Simulation summary

Formula & Symmetry & Case & experiment & Method & Remark & Result \\
\hline
orthorhombic TaNi₂Te₂ & Pnma & isolated sheet, 2-layer & - & HSE06+D3(BJ) & - & density of states within about 0.2 eV of the Fermi level 0.338 states/eV per atom \\
(100) orthorhombic HfNb₂TiO₈ surface & Imm2 & 10.1-Å-thick slab & - & HISS & doubtful: it includes the strain energy of another functional's geometry & surface energy 0.74 J/m2 \\
monoclinic ZnCd₅Se₃Te₃ & Pm & - & - & PET-MAD-S 1.6 (machine-learned potential) & - & volume 30.8 Å³/atom \\
tetragonal Mg₂Au₉Zn & P4/mmm & - & - & DFT-PBEsol & doubtful & density of states within about 0.4 eV of the Fermi level 0.296 states/eV per atom \\
orthorhombic ScTi₃ & Pmmn & - & - & hybrid DFT (HSE06) & - & density of states within about 0.2 eV of the Fermi level 0.629 states/eV per atom \\
tetragonal TaVMnOs & I4/mmm & - & - & RPA@r2SCAN & - & energy of mixing from Ta2MnOs and V2MnOs in the P4/mmm structure 21.99 meV/atom \\
NbAs2 & C2/m & Zn substituting for As (8-fold site), 1 in 24 & - & hybrid DFT (HSE06) & - & substitution energy 2.40 eV \\
monoclinic PtInF₆ & C2/m & isolated sheet, 2-layer & - & optB88-vdW & - & cleavage energy 0.47 J/m2 \\
(11-20) trigonal BeZn₂SeTe₂ surface & P3m1 & 10.2-Å-thick slab & - & BEEF-vdW & - & electron affinity 3.80 eV \\
trigonal TaNb₂CN₂ & P3m1 & O dopant on a C site (site 1 of 2), 1 of 8 replaced & - & hybrid DFT (HSE06) & - & density of states within about 0.4 eV of the Fermi level 0.229 states/eV per atom \\
chalcopyrite magnesium silicon arsenide & - & Sn dopant on an As site, 3.12% Sn doping & undoped MgSiAs2 (I-42d): band gap 1.83 eV & hybrid DFT (HSE06) & - & theoretical widest gap near the Fermi level 0.924 eV; theoretical gap between filled and empty levels 0.924 eV; net spin moment of the cell 1 μB; largest spin moment on one atom 0.202 μB \\
monoclinic MgIrO₄ & P2₁/c & - & - & DFT (r2SCAN) & - & lattice constant a 5.567 Å; lattice constant b 4.648 Å; lattice constant c 5.408 Å \\
Sn3Sb2Se6 & P-31m & Cu substituting for Sn (site 2 of 2), 1 in 9 & - & MS-B86bl & doubtful & density of states within about 0.4 eV of the Fermi level 0.194 states/eV per atom \\
alpha-stannous oxide & - & Sb dopant on a Sn site, 25% Sb doping & - & rev-vdW-DF2 & - & density of states within about 0.4 eV of the Fermi level 0.243 states/eV per atom \\
monoclinic LaZnC & C2/m & Ni dopant on a Zn site, 1 of 8 replaced & - & SevenNet-0 (machine-learned potential) & - & substitution energy 0.27 eV \\
Sc3Cu & Immm & neutral Sc interstitial, 36-atom cell & - & DFT-PBEsol & - & density of states within about 0.4 eV of the Fermi level 1.245 states/eV per atom \\